Calculated properties

We ran r²SCAN+rVV10 on a (100)-oriented surface of rutile VO₂ (space group P4₂/mnm) (9.1 Å film) and found that its density of states within about 0.2 eV of the Fermi level is 0.323 states/eV per atom and its spin polarisation near the Fermi level is 100 %. When a (112̄0)-oriented surface of zinc aluminum carbide (ZnAl₃C₃) (space group R3m) (5.1 Å film) is calculated with r2SCAN (remark: doubtful: it includes the strain energy of another functional's geometry), the surface energy is 1.88 J/m². When InAlO3 (space group R3c) is calculated with MACE-MPA-0+D3(BJ) (machine-learned potential), the elastic constant C44 is 91.21 GPa, the highest zone-centre vibration of the computed cell is 673.0 cm⁻¹, the Poisson's ratio (Hill average) is 0.267, the longitudinal speed of sound in a polycrystal is 7.022 km/s, the transverse speed of sound in a polycrystal is 3.959 km/s and the elastic Debye temperature is 602.2 K. We ran r2SCAN on a (100)-oriented surface of D022 Al₃Ta (space group I4/mmm) (15.3 Å film) and found that its surface energy is 2.15 J/m². We ran PBE on a (0001)-oriented surface of ordered Sn₀.₅Ge₀.₅ (space group P6̄m2) (21.6 Å film, hydrogen-capped) and found that its distance between the film's outermost nuclei other than H is 18.66 Å and its shortest distance between two atoms other than H is 2.511 Å. When the neutral N vacancy (VN) (site 1 of 8) in GeSi₂N₄ (space group Pm) (28-atom cell) is calculated with PBEsol (remark: doubtful: the moment doesn't fit the electron count, so bands are partly filled on this k-mesh), the net spin moment of the cell is 0.595 μB and the largest spin moment on one atom is 0.211 μB. We ran r²SCAN+rVV10 on a (010)-oriented surface of orthorhombic Cu₂GeSe₃ (5.9 Å film) and found that its work function is 5.02 eV. When a (112̄0)-oriented surface of ordered Cd₀.₅Mg₀.₅S₀.₅Se₀.₅ (space group R3m) (6.2 Å film) is calculated with HSE06@PBE, the theoretical smallest direct gap is 3.051 eV. When the neutral Ga vacancy (VGa) (site 3 of 3) in ordered In₀.₂Ga₀.₆Al₀.₂N (space group Cm) (30-atom cell) is calculated with PBE, the mean outward shift of the defect site's first shell of neighbours is 0.228 Å and the largest shift of a host atom is 0.238 Å. When the (001) surface of orthorhombic MnP (space group Pnma) (5.8 Å film) is calculated with SevenNet-0 (machine-learned potential), the surface energy is 1.46 J/m². When a (010) film of Ba2AlAs (about 8 Å thick (on the ordered crystal's own axes)) is calculated with LDA, the theoretical band gap is 0.00 eV. We ran HSE06 on a free-standing 2D crystal of BN (space group P6̄m2) (3 layers) and found that its ionization energy is 6.58 eV. When a (100)-oriented surface of vanadium molybdenum cobalt silicide (VMoCo₂Si₂) (space group Pmn2₁) (3.5 Å film) is calculated with MACE-MPA-0 (machine-learned potential), the surface energy is 2.42 J/m². When Co-site Pd (PdCo) in yttrium cobalt boride (YCo₂B₂) (space group I4/mmm) (1 in 10) is calculated with PBEsol, the lattice constant a is 3.532 Å, the lattice constant c is 9.323 Å, the mean distance from the doped site to its 4 nearest neighbours is 2.124 Å and the change in volume per atom is 1.839 %. When the Sr-Al-Sn compound SrAlSn (space group P6₃/mmc) is calculated with WC, the density of states within about 0.4 eV of the Fermi level is 0.245 states/eV per atom. We ran r2SCAN on a (010)-oriented surface of cadmium antimonide (CdSb) (space group Pbca) (12.4 Å film) and found that its mean distance to the nearest neighbour is 2.807 Å, its distance between the film's outermost nuclei is 10.26 Å and its shortest distance between two atoms is 2.775 Å. We ran LDA on the (110) surface of TiVGe2Si2 (space group F222) (8.2 Å film) and found that its theoretical band gap is 0.00 eV. When Sn2Ge2SSe3 (space group Pm) is calculated with rev-vdW-DF2, the volume is 24.9 Å³ per atom. When the neutral O vacancy (Vac_{O}) (next to 1 V) in vanadium niobium molybdenum oxide (VNbMo₂O₁₀) (space group P4mm) (28-atom cell, from the pure elements) is calculated with MS2 (remark: doubtful: it includes the strain energy of another functional's geometry), the formation energy is 2.66 eV. We ran WC on a sheet of Cd2PbBr6 and found that its electron affinity is 3.70 eV. We ran PBEsol on a (112̄0)-oriented surface of aluminum gallium arsenide (AlGa₂As₃) (space group P3m1) (4.0 Å film) and found that its surface energy is 0.60 J/m². When the (001) surface of GeSiN2O (space group P21) (14.4 Å film) is calculated with MACE-MPA-0+D3(BJ) (machine-learned potential), the surface energy is 1.64 J/m². We ran PBE on a (112̄0)-oriented surface of zinc indium aluminum sulfide (ZnInAlS₄) (space group R3m) (4.0 Å film) and found that its ionization energy is 5.90 eV. When a (110)-oriented surface of ordered Sn₀.₅Si₀.₅C (space group I4̄2d) (8.4 Å film) is calculated with rev-vdW-DF2, the electron affinity is 4.97 eV. When ordered Cd₀.₆Hg₀.₄Se₀.₄Te₀.₆ (space group R3m) is calculated with PBEsol, the bulk modulus is 45 GPa. We ran SevenNet-0 (machine-learned potential) on a (111)-oriented surface of L12 PtFe₃ (6.5 Å film) and found that its surface energy is 1.36 J/m². We ran PBE on the (001) surface of Li2CrO3 (space group C2/c) (4.7 Å film) and found that its surface energy is 0.91 J/m². We ran PBE on a (010) film of MgZn2O3 (about 15 Å thick ({110} on the underlying cubic axes), with Cu for the outermost Zn) and found that its magnetic moment is 0.10 μB per atom. We ran RPBE on Sn-site Sb (SbSn) in a sheet of titanium tin selenide (TiSnSe₄) (25% Sb) and found that its density of states within about 0.4 eV of the Fermi level is 0.259 states/eV per atom. We ran PBEsol on strontium zinc arsenide (SrZn₂As₂) (space group P3̄m1) and found that its lattice constant a is 4.188 Å, its lattice constant c is 7.192 Å, its density is 5.597 g/cm³, its mean distance to the nearest neighbour is 2.639 Å and its mean distance from As to its 4 nearest neighbours is 2.538 Å. Experimentally, it has a = 4.223, c = 7.268 Å (powder X-ray diffraction). We ran PBEsol on a (110)-oriented surface of Mo₂TaSbN₂ (space group P4mm) (6.5 Å film) and found that its work function is 4.58 eV. When a neutral O self-interstitial (Oᵢ) in cuprite Cu₂O (24-atom cell, Cu-rich) is calculated with SevenNet-l3i5 (machine-learned potential), the formation energy is 1.28 eV.